We ran DFT-PBE on rocksalt InN (Fm$\bar{3}$m, cubic) (keeping the ZrN lattice) (remark: without LO-TO splitting) and found that its highest zone-center phonon frequency is 317 cm-1. In experiments on InN (F-43m), the highest zone-centre phonon is 457 cm⁻¹ (film, Raman scattering).
We ran DFT-r2SCAN on CrS$_2$ (Fd$\bar{3}$m, cubic) (initial space group R$\bar{3}$m) and found that its density of states within about 0.4 eV of the Fermi level is 0.536 states/eV per atom, its spin polarisation near the Fermi level is 69.06 % and its largest spin moment on one atom is 2.553 μB.